DFT results

Q: What does r2SCAN give for Sr3CaO4 (Cmmm)?
A: The calculated band gap is 3.78 eV.

Task: estimate the r2SCAN+rVV10 result for Be4Te3S (P-4m2).
Answer: calculated band gap 2.08 eV

Task: estimate the HSE06 result for RuAs3O7 (C2221).
Answer: calculated band gap 0.00 eV

Q: What does HSE06 give for alpha-BaCaAlF7?
A: The calculated band gap is 9.50 eV.

Q: What does HSE06 give for Cd2ZnTe3 (Imm2)?
A: The calculated band gap is 1.73 eV.

Task: estimate the HSE06 result for GeSi3 (I-42d).
Answer: calculated band gap 1.10 eV

Q: What does DD-RSH-CAM with spin-orbit coupling give for ScInTe3 (Cmc21)?
A: The calculated band gap is 1.20 eV.

Task: estimate the r2SCAN result for alpha-BaHf(PO4)2.
Answer: calculated band gap 5.58 eV

Task: estimate the HSE06 result for Rb4MgF6 (R-3c).
Answer: calculated band gap 7.85 eV

Q: What does HSE06 give for PtAlO4 (I41md)?
A: The calculated band gap is 0.27 eV.

As measured, RuSi (P213) has a band gap of 0.31 eV (activated resistivity).
Task: estimate the HSE06 result for FeSi-type RuSi (P213).
Answer: calculated band gap 0.74 eV

Task: estimate the HSE06 result for Au2GeO3 (P212121).
Answer: calculated band gap 2.10 eV